DFT results

PET-MAD-S 1.6 (machine-learned potential) run on Li₂SiO₃ (lithium metasilicate) (space group Cmc2₁) finished: V/N = 9.7 Å3/atom; vs expt.: volume = 9.84 Å³/atom (diffraction)
r2SCAN+D4 run on CaMg2La (space group Fm-3m) finished: V/N = 31.2 Å3/atom
HSE06 run on Pt2AlGaGe2 (space group P-4m2) finished: V/N = 17.5 Å3/atom
PET-OMAD-S+D3(BJ) (machine-learned potential) run on InPS₂Se₂ (space group C2) finished: V/N = 23.6 Å3/atom
r²SCAN run on Al2NP (space group R3m) finished: V/N = 15.0 Å3/atom
vdW-DF2 run on 1T-niobium disulfide finished: V/N = 21.7 Å3/atom
HSE06 run on GaAlB₂Sb₄ (space group Cm) finished: V/N = 23.0 Å3/atom
PET-OMAD-S (machine-learned potential) run on BaCu4As2 (space group Cmmm), at 20 GPa finished: V/N = 14.8 Å3/atom; vs expt.: BaCu4As2 (R-3m) at ambient pressure: volume = 18.09 Å³/atom (diffraction)
LDA run on YAu2Tl (space group Fm-3m) finished: V/N = 20.4 Å3/atom
MACE-MPA-0 (machine-learned potential) run on LuScCu₄O₈ (space group I4̄) finished: V/N = 10.4 Å3/atom
HSE06 run on SrFeIrP₂ (space group I4̄m2) finished: V/N = 17.4 Å3/atom
PET-MAD-S 1.6 (machine-learned potential) run on Cs₄Au₂PBi (space group Amm2) finished: V/N = 39.6 Å3/atom
LDA run on Li2ThGeSe2S2 (space group P2/m) finished: V/N = 21.0 Å3/atom
r²SCAN run on Li₂CaGeSe₂S₂ (space group Fmm2) finished: V/N = 21.3 Å3/atom
r²SCAN run on Hf₅Ga₂C₃ (space group R3̄m), at 12 GPa finished: V/N = 14.5 Å3/atom
r²SCAN run on BaSrMgSb₂ (space group Cmc2₁) finished: V/N = 36.0 Å3/atom